Calculated properties

InBa2O3Br [P4/nmm] by DFT-r2SCAN => misfit strain for the best simple symmetry-preserving match to Ge(001) 5.9 %
Sc2CBr [R-3m], partner: Mg(0001) by DFT-PBEsol => interfacial work of adhesion W_a to (0001)-oriented magnesium, computed with the PBEsol functional 1.74 J/m^2
europium iron arsenide [I4/mmm] by DFT-r2SCAN => net magnetic moment μ 0.00 Bohr magnetons per atom [experimental value: EuFe2As2 (Fmmm): saturation moment per atom = 1.4 μB (in a saturating field, along c, 2 K, SQUID magnetometry)]
lithium fluoride [R-3m] by DFT-r2SCAN => ΔE_f -3.14 eV atom⁻¹ [experimental value: LiF (rock salt, Fm-3m): formation enthalpy = -146 kcal/mol]
Os2VHfP2 [P-62m] by DFT-r2SCAN => misfit strain for the best symmetry-preserving match to AlN(0001) 0.8 %, minimum matching area on AlN(0001) within 2% lattice mismatch 33 Å², strain ε at the optimal simple lattice match with AlN(0001) 0.8 %
LiCa4SbAs2O [I4/mcm] by r²SCAN+rVV10 => volume per atom 22.9 Å³ per atom
Cr2NdAsO [I4_1/amd] by BEEF-vdW (remark: 4f moments left out) => site magnetic moment (max.) 2.17 μ_B, magnetic polarization J 0.00 T, energy change from FM to the most stable non-FM ordering -102 meV per magnetic atom
cubic perovskite TcSrO3 by DFT-r2SCAN => net magnetic moment μ 0.00 Bohr magnetons per atom
GaNi4Mn3 [P4/mmm] by DFT-r2SCAN => calculated density 7.95 g/cm^3, ΔE vs. competing phases 19 meV per atom, crystal binding energy relative to isolated atoms 4.21 eV atom⁻¹, Fermi-level density of states 0.37 per eV per atom
GaMn2NaO4 [Pc] by DFT-r2SCAN => minimal coincident interface area (MCIA) with Ni(001) at 2% tolerance 115 Å², misfit strain for the best simple lattice match to Ni(001) 15.6 %
BiMnAsO [P4/nmm] by r²SCAN+rVV10 => volume per atom 17.9 Å³ per atom
Mn4PCl5 [I4_1/amd] by r²SCAN+U => site magnetic moment (max.) 4.45 μ_B, magnetic polarization J 0.00 T, energy change from FM to the most stable non-FM ordering -41 meV per magnetic atom
CsCl-type MnV by DFT-r2SCAN => net magnetic moment μ 0.10 Bohr magnetons per atom
SrFe2As2 [I4/mmm] by DFT-PBE => calculated density 6.12 g/cm^3, ΔE vs. competing phases -38 meV per atom, crystal binding energy relative to isolated atoms 4.03 eV atom⁻¹, Fermi-level density of states 0.18 per eV per atom [experimental value: density = 6.098 g/cm³ (ThCr2Si2 type, single crystal, 250 K, single-crystal x-ray diffraction)]
BaZnC2O6 [R-3c] by DFT-r2SCAN => ΔE_f -1.99 eV atom⁻¹
Co3Be4S7 [C2] by DFT-r2SCAN => volume per atom 16.0 Å³ per atom
PtIr2Mn5Te2 [P4/nmm], substrate: Fe(001) by DFT-PBE => misfit strain for the best simple lattice match to Fe(001) 2.3 %, ε_misfit on Fe(001) (best match with symmetry retained) 2.3 %, misfit strain for the best simple symmetry-preserving match to Fe(001) 2.3 %, minimal coincident interface area (MCIA) with Fe(001) at 2% tolerance 136 Å²
BaCaSiO4 [P3m1] by DFT-r2SCAN => computed bandgap energy 5.13 eV
Co3Ti [Fm-3m] by DFT-r2SCAN => ε_misfit for the best simple lattice match to GaAs(111) without symmetry breaking 2.0 %
NiCuLa2O5 [P4/mmm] by DFT-r2SCAN => net magnetic moment μ 0.00 Bohr magnetons per atom
ZrFeF6 [Immm] by r²SCAN+U => ΔE_f -3.47 eV atom⁻¹
Hf2BP [P6_3/mmc] by DFT-r2SCAN => misfit strain for the best symmetry-preserving match to AlN(0001) 2.4 %, minimum matching area on AlN(0001) within 2% lattice mismatch 75 Å², strain ε at the optimal simple lattice match with AlN(0001) 11.3 %
L21 MnCo2Sb by DFT-r2SCAN => ΔE_f -0.17 eV atom⁻¹
KBa4Sb3O [I4/mcm] by r²SCAN+rVV10 => calculated density 4.98 g/cm^3, ΔE vs. competing phases -46 meV per atom, crystal binding energy relative to isolated atoms 3.92 eV atom⁻¹
Ni3Mo2Si Laves phase by DFT-r2SCAN (remark: the magnetic order is undecided) => site magnetic moment (max.) 0.42 μ_B, magnetic polarization J 0.23 T, absolute value of the spin polarization at E_F 16 %, energy change from FM to the most stable non-FM ordering 0.0 meV per magnetic atom
ZnYAsO [R-3m] by DFT-r2SCAN => volume per atom 17.4 Å³ per atom
AlSr3O4F [I4/mcm] by DFT-r2SCAN => ΔE_f -3.35 eV atom⁻¹
MnKCl2 [P4/mmm] by r²SCAN+U => calculated density 2.55 g/cm^3, ΔE vs. competing phases 240 meV per atom
tetragonal spinel copper manganite by DFT-r2SCAN => net magnetic moment μ 0.00 Bohr magnetons per atom
Co2FeTi [Fm-3m], double counting: fixed, kelvin: 600 by PBEsol+DMFT at 600 K with a fixed double counting => magnetic-ion contribution to the states at the poorer edge of the DMFT gap (0 if there is no gap or a wide band sets it) 0.0 %
Fe2LaBaO5 [P4/mmm] by r²SCAN+U => computed minimum direct band gap 0.89 eV
Pr2CBr [P6_3/mmc] by DFT-PBEsol => interfacial work of adhesion W_a to (0001)-oriented magnesium, computed with the PBEsol functional 1.22 J/m^2